Relaxed structures from a DFT study of interstitial As in PbSe (Fm-3m)

They can include metastable forms and reference structures, such as a clean host or a free molecule. Learned potentials proposed many of the starting structures, and made any amorphous part.

A periodic cell (AsPb64Se64, charge +1), relaxed in r2SCAN+rVV10:
129
Lattice="-12.2813 0 12.2813 0 12.2813 12.2813 -12.2813 12.2813 0" pbc="T T T"
Pb -3.055 3.04 0.022
Pb -6.158 3.078 3.142
Se -3.088 3.065 3.091
Pb -3.112 6.12 3.111
Pb -12.289 9.204 3.094
Se -9.261 9.212 3.111
Pb -15.362 12.282 3.095
Se -12.291 12.279 3.076
Pb -9.231 12.26 3.083
Pb -12.298 15.349 3.099
Se -6.151 6.073 3.193
Pb -5.994 9.302 3.363
Pb -6.144 0.023 6.15
Pb -15.341 9.217 6.141
Pb -9.237 9.201 6.143
Se -15.354 12.285 6.15
Se -9.213 12.277 6.149
Pb -9.241 15.347 6.149
Se -6.157 3.062 6.18
Se -9.235 6.135 6.158
Pb -6.16 6.117 6.172
Se -3.083 6.144 6.169
Pb -0.02 6.131 6.154
Se -12.295 9.21 6.157
Pb -3.056 9.21 6.198
Pb -12.292 12.283 6.154
Pb -6.149 12.297 6.183
Pb -15.36 15.35 6.17
Se -12.299 15.35 6.159
Se -6.156 9.192 6.304
Pb -9.2 0.021 9.197
Se -9.23 3.077 9.23
Pb -6.161 3.094 9.218
Se -12.298 6.14 9.232
Pb -9.23 6.145 9.215
Pb -3.1 6.139 9.241
Pb -15.346 6.157 9.204
Se -15.317 9.22 9.188
Pb -12.278 9.216 9.205
Se -9.201 9.213 9.228
Se -3.068 9.219 9.22
Pb -0.05 9.209 9.204
Se -18.424 12.32 9.183
Pb -15.367 12.281 9.232
Se -12.285 12.286 9.217
Pb -9.231 12.282 9.218
Se -6.142 12.302 9.209
Pb -12.309 15.35 9.22
Se -9.228 15.348 9.225
Pb -6.16 15.322 9.193
Se -15.372 15.36 9.234
Se -12.308 18.426 9.222
Pb -9.256 18.401 9.236
Se -6.162 6.159 9.283
Pb -6.17 9.217 9.262
Se -17.967 9.754 11.8
Pb -9.487 21.568 12.143
Pb -6.076 18.139 12.214
Se -12.305 3.068 12.299
Pb -9.254 3.103 12.296
Pb -12.269 6.129 12.292
Se -9.273 6.144 12.3
Se -15.431 6.155 12.3
Pb -6.171 6.209 12.301
Pb -15.137 9.193 12.307
Se -12.178 9.219 12.296
Pb -9.199 9.226 12.273
Se -6.165 9.239 12.301
Pb -3.119 9.218 12.317
Pb -6.162 12.246 12.305
Se -21.464 12.287 12.288
Se -15.321 12.316 12.29
Pb -12.291 12.3 12.287
Se -9.197 12.273 12.289
Se -3.066 12.298 12.289
Pb -0.041 12.289 12.293
Pb -18.47 12.577 12.323
Se -12.321 15.344 12.298
Se -6.166 15.273 12.306
Pb -15.361 15.375 12.304
Pb -9.284 15.353 12.291
Se -18.453 15.504 12.309
Se -15.426 18.436 12.306
Pb -12.32 18.4 12.295
Se -9.332 18.363 12.286
Se -12.443 21.471 12.304
As -19.265 8.399 13.144
Se -15.339 9.211 15.347
Pb -6.143 9.233 15.332
Se -18.427 12.282 15.324
Pb -15.339 12.306 15.345
Se -6.148 12.268 15.339
Se -12.307 6.14 15.361
Pb -9.251 6.126 15.378
Pb -12.247 9.21 15.369
Se -9.224 9.207 15.353
Se -12.286 12.277 15.364
Pb -9.219 12.294 15.353
Se -21.509 15.344 15.365
Se -9.233 15.348 15.369
Pb -18.443 15.389 15.39
Se -15.375 15.358 15.374
Pb -12.298 15.353 15.375
Se -18.444 18.422 15.412
Pb -15.368 18.428 15.366
Se -12.303 18.416 15.373
Pb -9.232 18.418 15.358
Se -15.38 21.492 15.354
Se -18.436 21.5 18.307
Se -12.292 9.209 18.437
Pb -9.229 9.209 18.382
Se -15.362 12.28 18.427
Pb -12.289 12.286 18.433
Se -9.217 12.278 18.426
Pb -15.356 15.349 18.446
Se -12.297 15.35 18.438
Se -18.439 15.351 18.444
Pb -9.236 15.353 18.433
Se -21.503 18.42 18.441
Pb -18.438 18.41 18.4
Se -15.374 18.423 18.441
Pb -12.293 18.415 18.428
Pb -18.45 21.471 21.258
Pb -15.345 12.293 21.492
Se -12.28 12.28 21.508
Pb -12.303 15.349 21.497
Se -15.374 15.363 21.517
Se -21.471 21.491 21.467
Se -18.437 18.447 21.575

A periodic cell (AsPb27Se27, charge +1), relaxed in r2SCAN+rVV10 with forces of up to 0.14 eV/Å left:
55
Lattice="9.2109 0 -9.2109 0 9.2109 -9.2109 9.2109 9.2109 0" pbc="T T T"
Se 15.642 15.286 -15.622
Se 12.224 12.31 -15.403
Se 9.215 9.243 -15.339
Pb 12.287 9.222 -15.339
Pb 15.349 12.287 -15.339
Pb 15.255 18.391 -15.263
As 13.845 15.75 -13.83
Pb 12.353 18.393 -12.368
Se 9.25 6.158 -12.296
Se 12.296 9.209 -12.275
Pb 15.335 9.23 -12.283
Pb 9.215 9.316 -12.272
Se 9.239 12.317 -12.267
Pb 12.281 12.293 -12.274
Se 6.222 9.398 -12.188
Pb 6.172 12.294 -12.243
Se 15.416 12.32 -12.205
Se 12.013 15.304 -12.011
Pb 6.496 5.919 -11.913
Pb 9.201 0.065 -9.205
Se 9.21 3.129 -9.198
Se 6.109 6.153 -9.162
Pb 9.213 6.205 -9.193
Se 12.308 6.157 -9.233
Se 3.07 9.24 -9.201
Se 9.214 9.238 -9.195
Se 15.355 9.241 -9.191
Pb 6.138 9.315 -9.199
Pb 12.269 9.311 -9.221
Se 6.141 12.316 -9.173
Pb 9.21 12.306 -9.199
Se 12.28 12.315 -9.222
Se 9.206 15.382 -9.198
Pb 6.141 3.006 -9.123
Pb 3.045 6.2 -9.118
Pb 11.929 5.909 -6.481
Se 12.206 9.389 -6.207
Pb 12.251 12.284 -6.161
Se 6.112 3.011 -6.092
Pb 9.136 3.007 -6.134
Pb 0.111 6.206 -6.144
Pb 6.122 6.15 -6.105
Se 9.184 6.16 -6.099
Se 6.14 9.206 -6.119
Pb 9.196 9.311 -6.14
Se 9.191 12.319 -6.131
Se 3.181 6.248 -6.035
Se 6.04 6.257 -3.162
Pb 0.077 3.006 -3.056
Se 3.108 3.017 -3.088
Pb 3.097 6.149 -3.089
Se 9.222 9.242 -3.051
Pb 9.12 6.2 -3.038
Pb 3.062 3.005 -0.066
Pb 6.154 6.206 -0.094

A periodic cell (AsPb64Se64, charge +1), relaxed in r2SCAN+rVV10:
129
Lattice="-12.2813 0 12.2813 0 12.2813 12.2813 -12.2813 12.2813 0" pbc="T T T"
Pb -9.194 9.205 0.019
Se -12.278 12.306 3.042
Pb -6.078 3.097 3.141
Se -3.076 3.093 3.075
Pb -9.205 6.223 3.093
Se -6.13 6.158 3.089
Se -9.214 9.252 3.084
Se -6.141 3.091 6.141
Pb -3.141 3.096 6.077
Pb -12.284 6.159 6.131
Pb -6.152 6.196 6.15
Se -3.091 6.158 6.128
Se -12.287 9.222 6.133
Se -6.143 9.239 6.142
Pb -12.292 12.222 6.082
Se -15.366 12.31 6.134
Se -12.275 15.363 6.075
Pb -9.194 3.087 6.221
Se -9.222 6.153 6.166
Pb -9.213 9.242 6.159
Se -9.226 12.302 6.153
Pb -6.153 12.303 6.153
Pb -12.658 15.209 8.842
Se -8.885 15.349 8.887
Se -12.355 12.318 9.141
Se -12.377 18.52 9.123
Pb -12.256 3.09 9.232
Se -9.185 3.083 9.185
Pb -6.221 3.088 9.194
Pb -15.362 6.165 9.217
Se -12.284 6.198 9.209
Pb -9.215 6.208 9.213
Se -6.17 6.153 9.22
Pb -3.097 6.224 9.202
Se -15.361 9.223 9.212
Pb -12.3 9.198 9.193
Pb -6.16 9.242 9.211
Pb -0.02 9.205 9.192
Se -9.214 9.27 9.213
Se -3.085 9.251 9.212
Pb -15.414 12.221 9.208
Se -18.453 12.303 9.222
Se -6.153 12.301 9.225
Pb -9.227 12.36 9.226
Se -15.423 15.363 9.224
Pb -9.304 18.35 9.301
As -10.703 15.584 10.709
Pb -12.206 18.361 12.202
Pb -15.271 3.09 12.305
Se -12.309 3.087 12.309
Pb -9.233 3.091 12.257
Pb -18.403 6.223 12.294
Se -15.329 6.157 12.279
Pb -12.28 6.208 12.279
Se -9.21 6.198 12.282
Pb -6.134 6.16 12.282
Pb -15.334 9.242 12.287
Pb -9.196 9.197 12.299
Se -6.136 9.223 12.286
Se -18.411 9.252 12.285
Se -12.282 9.272 12.278
Pb -6.08 12.221 12.292
Se -21.491 12.35 12.283
Pb -18.433 12.306 12.289
Se -15.339 12.304 12.273
Se -3.041 12.306 12.278
Pb -12.266 12.366 12.265
Se -18.52 15.383 12.278
Pb -15.485 15.383 12.292
Se -6.074 15.364 12.274
Se -15.335 18.444 12.266
Pb -15.323 21.487 12.281
Se -12.282 21.469 12.278
Pb -12.27 24.529 12.271
Se -9.14 12.311 12.357
Se -9.127 18.524 12.372
Se -12.573 15.365 12.571
Pb -8.84 15.193 12.66
Se -21.505 15.386 15.248
Pb -12.306 3.091 15.271
Pb -15.35 6.198 15.348
Se -12.281 6.156 15.325
Pb -12.289 9.243 15.332
Pb -21.493 12.303 15.34
Pb -15.348 12.304 15.347
Se -12.274 12.303 15.339
Pb -15.341 18.447 15.338
Se -12.27 18.443 15.333
Pb -12.283 21.487 15.321
Pb -9.219 6.165 15.361
Pb -18.421 9.245 15.361
Se -15.357 9.24 15.355
Se -9.214 9.223 15.36
Pb -9.209 12.22 15.415
Se -18.423 12.311 15.359
Se -6.135 12.311 15.366
Pb -18.42 15.382 15.358
Se -15.37 15.374 15.368
Se -9.228 15.363 15.423
Se -18.42 18.442 15.363
Pb -18.417 21.504 15.364
Se -15.354 21.511 15.352
Pb -15.355 24.55 15.355
Pb -12.294 15.381 15.483
Pb -21.497 15.384 18.262
Pb -12.298 6.224 18.4
Pb -15.362 9.246 18.419
Se -12.286 9.25 18.408
Se -15.36 12.31 18.422
Pb -12.29 12.306 18.432
Se -18.414 15.373 18.413
Pb -15.358 15.381 18.418
Se -21.517 18.438 18.438
Pb -18.446 18.443 18.444
Se -15.365 18.441 18.418
Se -18.428 21.509 18.426
Pb -15.365 21.503 18.416
Pb -18.427 24.548 18.428
Se -9.223 12.302 18.454
Se -12.278 15.381 18.519
Pb -21.499 21.483 18.453
Pb -15.339 12.303 21.492
Se -12.282 12.346 21.491
Pb -18.261 15.382 21.496
Se -15.246 15.384 21.503
Se -18.441 18.438 21.514
Se -21.499 21.459 21.497
Pb -18.455 21.483 21.498
Pb -21.503 24.524 21.505

A periodic cell (AsPb27Se27, charge +1), relaxed in r2SCAN+rVV10 with forces of up to 0.12 eV/Å left:
55
Lattice="9.2109 0 -9.2109 0 9.2109 -9.2109 9.2109 9.2109 0" pbc="T T T"
Se 9.204 9.196 -15.36
Se 15.414 15.326 -15.295
Se 11.94 12.455 -15.01
Pb 15.705 12.514 -15.017
Se 9.232 6.096 -12.286
Se 6.16 9.184 -12.273
Pb 9.218 9.154 -12.302
Se 12.297 9.195 -12.266
Pb 6.189 12.23 -12.318
Se 9.246 12.265 -12.307
Se 12.299 15.332 -12.296
Pb 12.28 18.33 -12.281
Pb 6.143 6.203 -12.22
Se 15.346 12.272 -12.244
Pb 12.299 12.219 -12.123
Pb 11.94 3.289 -9.563
Se 6.365 12.286 -9.42
Se 12.236 6.099 -9.264
Se 3.003 9.035 -9.284
Pb 9.251 12.23 -9.268
Se 9.171 3.06 -9.196
Se 6.118 6.171 -9.184
Pb 9.129 6.199 -9.236
Pb 6.075 9.21 -9.161
Se 9.204 9.184 -9.223
Pb 12.286 9.193 -9.207
Se 15.342 9.196 -9.197
Pb 15.315 12.259 -9.178
Pb 6.132 15.319 -9.222
Se 9.191 15.326 -9.216
Pb 12.236 15.346 -9.245
Pb 9.195 18.325 -9.231
Se 12.368 12.172 -9.088
As 4.424 11.866 -7.495
Se 6.027 2.977 -6.221
Pb 9.05 3.006 -6.162
Pb 3.084 3.081 -6.151
Pb 0.065 6.213 -6.158
Se 3.11 6.224 -6.172
Pb 12.276 6.198 -6.151
Pb 15.335 9.207 -6.158
Pb 3.158 9.258 -6.238
Se 9.24 12.281 -6.183
Pb 6.161 6.147 -6.121
Se 9.233 6.117 -6.143
Se 6.222 9.052 -6.072
Pb 9.211 9.121 -6.149
Se 12.283 9.268 -6.132
Se 3.121 3.074 -3.096
Pb 9.212 6.123 -3.095
Pb 3.066 6.208 -3.149
Pb 6.152 9.12 -3.06
Se 9.225 9.196 -3.077
Pb 9.22 12.226 -3.091
Se 6.159 6.116 -3.046

A periodic cell (AsPb64Se64, charge +1), relaxed in r2SCAN+rVV10:
129
Lattice="-12.2813 0 12.2813 0 12.2813 12.2813 -12.2813 12.2813 0" pbc="T T T"
Pb -0.26 3.048 3.026
Se -12.273 12.285 3.036
Se -3.212 3.04 3.069
Se -6.135 6.078 3.076
Pb -3.09 6.14 3.072
Pb -9.196 6.208 3.057
Pb -12.249 9.236 3.057
Se -9.188 9.27 3.055
Se -6.145 3.042 6.065
Se -9.19 6.134 6.105
Pb -6.133 6.111 6.135
Se -3.057 6.114 6.142
Pb -12.263 6.168 6.128
Pb -15.331 9.214 6.145
Se -12.268 9.205 6.134
Pb -9.193 9.235 6.113
Se -6.13 9.171 6.149
Pb -3.054 9.175 6.146
Se -15.328 12.266 6.143
Pb -12.24 12.284 6.105
Se -9.169 12.285 6.142
Pb -6.111 12.195 6.159
Pb -15.342 15.325 6.161
Se -12.285 15.335 6.151
Pb -9.16 15.325 6.404
Se -9.194 3.05 9.11
Se -12.286 6.118 9.192
Se -6.141 6.11 9.231
Pb -15.354 6.151 9.218
Pb -9.212 6.2 9.153
Pb -18.415 9.205 9.234
Se -15.342 9.187 9.209
Pb -12.28 9.213 9.197
Se -9.205 9.198 9.203
Pb -6.133 9.173 9.232
Se -3.062 9.179 9.209
Se -18.421 12.246 9.222
Pb -15.347 12.249 9.213
Pb -9.198 12.248 9.209
Pb -3.066 12.224 9.212
Se -12.277 12.264 9.195
Se -6.134 12.255 9.236
Pb -18.392 15.322 9.16
Se -15.328 15.325 9.195
Pb -12.296 15.325 9.208
Pb -15.353 18.403 9.217
Se -12.276 18.394 9.205
Pb -9.207 18.422 9.234
Pb -12.282 21.456 9.201
Pb -6.11 15.328 9.299
Se -9.203 15.323 9.357
Pb -9.545 3.183 11.883
Se -18.224 15.295 12.089
Se -9.266 6.092 12.207
Se -21.546 12.189 12.18
Se -12.33 3.052 12.288
Se -15.375 6.105 12.289
Pb -18.432 6.167 12.294
Pb -12.329 6.195 12.268
Se -6.132 9.139 12.28
Se -18.409 9.206 12.277
Pb -15.369 9.207 12.28
Se -12.274 9.198 12.274
Pb -9.223 9.212 12.258
Se -15.355 12.246 12.288
Se -9.206 12.225 12.291
Pb -6.14 12.2 12.285
Pb -18.443 12.319 12.306
Pb -12.271 12.271 12.276
Se -3.087 12.253 12.281
Pb -15.296 15.323 12.256
Se -12.198 15.321 12.293
Pb -9.197 15.343 12.328
Se -6.109 15.311 12.257
Pb -3.152 15.33 12.257
Pb -18.444 18.305 12.308
Se -15.365 18.389 12.288
Pb -12.273 18.393 12.28
Se -9.21 18.356 12.28
Pb -15.368 21.455 12.279
Se -12.282 21.452 12.278
Pb -12.293 24.48 12.261
As -20.261 15.133 14.12
Pb -21.361 12.415 15.225
Se -12.277 6.137 15.33
Pb -12.262 9.179 15.344
Pb -9.2 12.207 15.348
Se -12.244 12.276 15.34
Se -15.244 15.332 15.343
Pb -6.183 15.343 15.343
Pb -21.476 18.36 15.342
Se -12.242 18.414 15.338
Pb -15.345 24.529 15.344
Pb -18.395 9.218 15.373
Se -15.331 9.17 15.352
Se -9.203 9.151 15.351
Se -18.31 12.19 15.414
Pb -15.302 12.195 15.358
Se -6.142 12.225 15.354
Pb -12.194 15.34 15.371
Se -9.232 15.337 15.381
Se -18.344 18.365 15.411
Pb -15.291 18.48 15.357
Pb -18.394 21.491 15.369
Se -15.336 21.48 15.353
Pb -18.019 15.439 15.689
Se -21.966 15.425 15.829
Pb -9.224 15.343 18.343
Se -12.273 9.186 18.421
Pb -12.265 12.228 18.413
Se -15.321 12.263 18.429
Se -9.191 12.277 18.396
Se -12.279 15.338 18.426
Pb -24.541 18.388 18.406
Se -21.464 18.419 18.423
Se -15.326 18.401 18.432
Pb -21.478 21.46 18.408
Se -18.407 21.48 18.423
Pb -18.41 24.551 18.416
Se -18.421 15.333 18.477
Pb -15.273 15.328 18.494
Pb -18.402 18.473 18.47
Pb -12.346 15.327 21.42
Se -12.282 12.261 21.47
Se -15.345 15.325 21.494
Se -18.424 18.387 21.521
Se -21.485 21.452 21.478
Pb -21.492 24.478 21.452
Pb -21.509 21.502 24.54

A periodic cell (AsPb27Se27, atomic moments summing to 0.7 μB), relaxed in r2SCAN+rVV10:
55
Lattice="9.2109 0 -9.2109 0 9.2109 -9.2109 9.2109 9.2109 0" pbc="T T T"
Pb 15.283 15.318 -18.376
Se 9.246 9.234 -15.356
Se 12.338 12.148 -15.399
Pb 9.287 12.216 -15.364
Pb 12.34 15.292 -15.423
Se 15.314 15.403 -15.392
Pb 18.292 15.387 -15.361
Pb 15.356 18.399 -15.371
Pb 12.289 12.21 -12.378
Se 12.321 15.356 -12.424
Pb 15.382 15.383 -12.352
Se 9.233 6.147 -12.286
Se 6.161 9.239 -12.253
Pb 9.214 9.239 -12.308
Se 12.3 9.23 -12.306
Pb 15.355 9.264 -12.273
Se 9.228 12.306 -12.285
Se 15.369 12.289 -12.253
Pb 12.293 6.179 -12.169
Pb 6.146 12.223 -12.225
Pb 11.914 15.101 -9.602
Se 6.358 6.092 -9.439
Se 2.969 9.336 -9.336
Se 12.229 12.24 -9.276
Se 9.18 3.081 -9.219
Pb 9.266 6.172 -9.245
Se 12.304 6.189 -9.184
Pb 6.04 9.139 -9.158
Se 9.182 9.241 -9.217
Pb 12.26 9.181 -9.245
Se 15.323 9.203 -9.183
Pb 18.375 9.257 -9.238
Se 6.109 12.191 -9.179
Pb 9.127 12.217 -9.223
Pb 15.323 12.276 -9.207
Se 9.093 15.366 -9.188
As 4.474 6.542 -7.579
Pb 3.165 9.09 -6.276
Se 9.34 6.147 -6.15
Se 12.326 9.159 -6.176
Pb 9.236 9.26 -6.158
Pb 12.306 12.218 -6.177
Se 6.214 3.049 -6.088
Pb 6.18 12.245 -6.115
Se 9.25 12.285 -6.144
Se 6.269 9.332 -6.042
Pb 6.512 5.934 -5.81
Se 2.76 5.97 -5.844
Se 3.083 3.073 -3.102
Pb 9.227 6.172 -3.09
Se 9.228 9.223 -3.071
Pb 12.278 9.254 -3.125
Pb 9.219 12.287 -3.09
Se 6.148 6.151 -2.981
Pb 3.02 3.03 -0.054

A periodic cell (AsPb64Se64, atomic moments summing to 0.6 μB), relaxed in r2SCAN+rVV10:
129
Lattice="-12.2813 0 12.2813 0 12.2813 12.2813 -12.2813 12.2813 0" pbc="T T T"
Se -5.954 6.183 2.883
Se -9.283 9.277 2.948
Pb -9.24 12.258 3.048
Se -3.097 3.084 3.074
Pb -6.18 3.176 3.102
Pb -6.167 9.152 3.093
Se -12.295 12.303 3.064
As -7.974 6.321 4.905
Pb -9.054 8.997 5.979
Pb -9.194 3.131 6.116
Se -2.889 6.152 6.101
Pb -15.345 9.228 6.129
Se -12.285 9.197 6.1
Pb -12.244 12.235 6.125
Se -9.193 12.213 6.114
Se -15.341 12.284 6.137
Pb -15.298 15.3 6.144
Se -12.251 15.338 6.127
Pb -9.201 15.272 6.124
Se -6.08 3.091 6.195
Se -6.027 9.275 6.204
Pb -18.402 12.286 6.158
Pb -6.125 12.252 6.163
Pb -5.738 6.058 6.499
Se -9.707 6.036 6.633
Pb -9.208 0.019 9.189
Pb -12.27 3.088 9.189
Se -9.197 3.055 9.214
Se -12.33 6.14 9.248
Pb -15.361 6.15 9.22
Se -15.338 9.216 9.209
Pb -12.243 9.189 9.166
Se -9.177 9.197 9.207
Se -3.049 9.215 9.216
Pb -6.127 9.263 9.24
Pb -9.201 12.235 9.168
Se -18.419 12.28 9.212
Pb -15.34 12.265 9.213
Se -12.282 12.271 9.205
Se -6.141 12.302 9.219
Pb -12.274 15.316 9.195
Se -9.206 15.338 9.175
Se -15.339 15.356 9.219
Se -12.295 18.421 9.217
Se -6.172 6.148 9.331
Pb -18.418 15.298 9.259
Pb -15.278 18.426 9.268
Pb -9.184 6.15 9.464
Se -9.184 18.434 12.095
Se -15.325 6.149 12.247
Pb -9.222 15.303 12.227
Pb -12.345 18.426 12.204
Se -12.292 3.075 12.269
Pb -12.299 6.151 12.282
Se -18.43 9.232 12.289
Pb -15.358 9.219 12.28
Se -12.286 9.215 12.26
Pb -9.207 9.229 12.268
Se -6.143 9.228 12.308
Pb -3.076 9.243 12.28
Se -21.494 12.303 12.259
Pb -18.43 12.268 12.305
Se -15.35 12.286 12.274
Pb -12.29 12.265 12.263
Se -9.213 12.284 12.263
Pb -6.145 12.305 12.305
Se -3.07 12.296 12.274
Pb -21.501 15.339 12.301
Pb -15.364 15.33 12.284
Se -18.432 15.366 12.312
Se -12.297 15.356 12.261
Se -6.153 15.365 12.302
Pb -3.086 15.358 12.287
Se -15.346 18.431 12.268
Se -12.294 21.493 12.252
Se -9.199 6.156 12.421
Pb -18.422 18.43 12.375
Pb -9.569 18.361 14.946
Pb -12.278 3.082 15.347
Pb -15.294 6.154 15.331
Pb -12.27 9.21 15.342
Se -9.22 9.253 15.347
Se -18.423 12.272 15.347
Se -12.288 12.281 15.341
Pb -9.235 12.292 15.325
Se -6.144 12.336 15.349
Pb -3.099 12.304 15.348
Pb -12.331 15.303 15.34
Se -21.509 15.385 15.344
Se -9.271 15.378 15.284
Pb -15.449 18.43 15.345
Se -15.385 21.51 15.347
Pb -12.317 21.545 15.331
Se -12.222 6.154 15.364
Se -15.366 9.233 15.353
Pb -6.154 9.268 15.361
Pb -15.38 12.268 15.352
Pb -18.445 15.318 15.368
Se -15.388 15.365 15.353
Pb -21.489 18.425 15.402
Se -18.427 18.449 15.355
Se -12.404 18.429 15.37
Se -12.243 9.213 18.405
Pb -15.291 9.256 18.423
Pb -9.197 9.257 18.404
Se -15.338 12.303 18.418
Pb -12.266 12.3 18.41
Se -9.21 12.323 18.413
Pb -15.378 15.338 18.421
Se -12.292 15.338 18.399
Se -18.421 15.386 18.432
Pb -24.473 18.419 18.408
Se -21.488 18.426 18.415
Pb -18.476 18.42 18.414
Se -15.494 18.439 18.402
Pb -12.538 18.434 18.387
Se -18.426 21.531 18.423
Pb -21.486 18.418 21.398
Se -18.444 18.436 21.433
Se -21.482 21.493 21.448
Pb -12.271 9.242 21.475
Pb -15.344 12.298 21.493
Se -12.286 12.29 21.49
Pb -18.427 15.361 21.482
Se -15.349 15.358 21.494
Pb -18.421 21.489 21.476
Pb -12.29 12.296 24.548
Pb -18.409 18.435 24.502
Pb -21.5 21.539 24.495

A periodic cell (AsPb64Se64, atomic moments summing to 0.6 μB), relaxed in r2SCAN+rVV10:
129
Lattice="-12.2813 0 12.2813 0 12.2813 12.2813 -12.2813 12.2813 0" pbc="T T T"
Pb -6.141 3.084 3.07
Se -3.072 3.066 3.055
Pb -0.011 3.081 3.072
Se -6.167 6.146 3.058
Pb -3.088 6.139 3.071
Se -9.223 9.231 3.084
Se -12.278 12.284 3.053
Pb -9.208 12.258 3.068
Se -9.199 6.122 6.005
Se -6.129 3.065 6.131
Pb -6.111 6.136 6.15
Se -3.056 6.134 6.119
Pb -0.012 6.135 6.144
Se -12.283 9.202 6.138
Pb -9.213 9.218 6.111
Se -6.148 9.21 6.135
Pb -18.413 12.287 6.143
Se -15.347 12.274 6.128
Pb -12.282 12.273 6.124
Se -9.207 12.275 6.121
Pb -15.349 15.343 6.136
Se -12.274 15.344 6.124
Pb -9.202 15.336 6.154
Pb -9.307 6.187 8.972
Se -9.217 2.976 9.102
Se -12.272 6.126 9.209
Se -6.05 6.144 9.151
Pb -18.427 9.214 9.225
Se -15.352 9.197 9.199
Pb -12.294 9.214 9.226
Se -9.211 9.184 9.233
Pb -6.129 9.187 9.202
Se -3.064 9.202 9.207
Se -18.407 12.277 9.198
Pb -15.346 12.274 9.199
Se -12.269 12.273 9.193
Pb -9.2 12.303 9.184
Se -6.133 12.275 9.203
Se -15.342 15.334 9.192
Pb -12.265 15.349 9.208
Se -9.201 15.326 9.166
Pb -18.413 15.364 9.225
Pb -15.33 18.406 9.195
Se -12.233 18.408 9.207
Pb -9.202 18.419 9.252
As -8.345 5.391 11.518
Pb -12.502 6.096 12.248
Pb -9.187 9.488 12.248
Se -15.132 18.385 12.247
Se -12.257 3.065 12.262
Se -15.467 6.14 12.266
Se -18.439 9.197 12.278
Pb -15.358 9.219 12.276
Se -12.338 9.244 12.275
Se -6.181 9.251 12.278
Se -21.474 12.15 12.251
Pb -18.383 12.293 12.277
Se -15.33 12.267 12.269
Pb -12.285 12.293 12.265
Pb -6.12 12.33 12.274
Se -3.056 12.267 12.268
Se -9.198 12.442 12.266
Pb -21.562 15.107 12.307
Se -18.331 15.293 12.275
Pb -15.325 15.339 12.271
Pb -3.089 15.342 12.271
Se -12.231 15.356 12.261
Pb -9.187 15.412 12.267
Se -6.102 15.358 12.27
Pb -12.217 18.42 12.254
Se -9.172 18.432 12.275
Pb -6.167 18.433 12.293
Pb -15.312 21.494 12.272
Se -12.302 21.495 12.276
Pb -9.201 21.457 12.273
Pb -12.283 24.526 12.267
Pb -18.131 18.571 12.425
Se -9.732 6.718 12.821
Pb -18.424 9.212 15.342
Se -15.365 9.212 15.349
Pb -12.279 9.198 15.329
Se -18.423 12.283 15.348
Pb -15.345 12.275 15.341
Se -12.283 12.284 15.336
Se -6.139 12.293 15.343
Pb -18.407 15.346 15.322
Pb -12.265 15.348 15.323
Se -21.496 15.38 15.299
Se -15.346 15.352 15.344
Se -9.211 15.377 15.303
Pb -9.194 18.425 15.306
Se -15.368 21.486 15.34
Pb -15.348 24.555 15.344
Se -12.343 6.14 15.381
Pb -6.173 9.239 15.376
Se -9.225 9.27 15.398
Pb -9.209 12.3 15.352
Se -18.464 18.429 15.384
Pb -15.308 18.414 15.35
Se -12.298 18.424 15.35
Pb -12.297 21.494 15.352
Pb -21.475 18.392 15.594
Pb -15.352 9.206 18.412
Se -12.29 9.205 18.415
Pb -9.216 9.224 18.424
Pb -18.411 12.281 18.419
Se -15.347 12.274 18.408
Pb -12.281 12.272 18.401
Se -9.207 12.268 18.394
Pb -15.344 15.342 18.413
Se -12.281 15.345 18.397
Pb -9.201 15.323 18.4
Se -18.421 15.351 18.407
Se -15.343 18.415 18.402
Pb -12.29 18.414 18.377
Se -18.424 21.491 18.423
Pb -15.353 21.488 18.413
Pb -18.409 18.423 18.467
Se -21.484 18.423 18.551
Pb -15.345 12.272 21.477
Se -12.277 12.261 21.476
Pb -9.202 12.266 21.451
Pb -18.397 15.346 21.479
Se -15.34 15.341 21.481
Pb -12.248 15.323 21.461
Se -18.396 18.418 21.49
Pb -15.381 18.412 21.479
Pb -24.551 21.475 21.479
Se -21.488 21.454 21.502
